Computed values

At the SevenNet-l3i5 (machine-learned potential) level, Y5P (space group R-3m) shows a lowest zone-center optical phonon frequency (negative if imaginary) of 38.93 cm-1. According to PBEsol, trigonal Nb2Co4Pt3 (space group P-3m1) has a total magnetic moment per atom of 0.43 μB/atom. According to PBEsol, zincblende magnesium selenide (shear strain of +2.25% between the [001] and [110] directions) has an effective mass of electrons of 0.18 mₑ. According to PBEsol, tetragonal Ti4FeCu3 (space group P4/mmm) has a total magnetic moment per atom of 0.17 μB/atom. According to HSE06, Ca2SeF2 (space group P-3m1) has an elastic modulus C33 of 125.6 GPa, an elastic modulus C44 of 44.02 GPa, a ν_VRH of 0.256, a polycrystalline P-wave velocity of 5.596 km s⁻¹, a v_t (polycrystal) of 3.207 km s⁻¹ and an elastic Debye temperature θ_D of 400.1 K. According to HSE06, rhombohedral Hf3Mo2C2N3 (space group R3m) (at a pressure of 5 GPa) has a calculated bandgap of 0.00 eV. According to HSE06+D3(BJ), triclinic C6H8Al2O4 (space group P-1) ([001] axis strained uniaxially by -1%) has a calculated bandgap of 3.75 eV. At the vdW-DF-cx level, tetragonal MgLi2SiTe4 (space group I-42m) shows a Hill shear modulus of 11.25 GPa, a Young's modulus (Voigt–Reuss–Hill average) of 29.98 GPa, an elastic modulus C11 of 39.81 GPa, an elastic modulus C12 of 25.60 GPa and an elastic modulus C13 of 24.57 GPa. According to r²SCAN+D3(BJ), triclinic C8H16N2O8S2 (space group P-1) ([001] axis strained uniaxially by -0.5%) (remark: doubtful) has an effective mass of electrons of 3.99 mₑ. According to PBEsol, cubic UGa3 (space group Pm-3m) has an average volume per atom of 18.5 Å³ per atom. When it is measured, the volume is 19.16 Å³/atom (diffraction). At the MACE-MPA-0 (machine-learned potential) level, FeRuGa (space group Cm) (remark: not the ground state) shows a Hill shear modulus of 65.98 GPa, a Young's modulus (Voigt–Reuss–Hill average) of 175.6 GPa, a max. Γ phonon freq. (computed cell) of 249.4 cm-1, a configurational energy (Amm2 ordering taken as zero) of -22.06 meV atom⁻¹, a ν_VRH of 0.330 and a polycrystalline P-wave velocity of 5.293 km s⁻¹. At the PBEsol level, trigonal IrAlCoCu (space group P3m1) shows an average volume per atom of 12.6 Å³ per atom.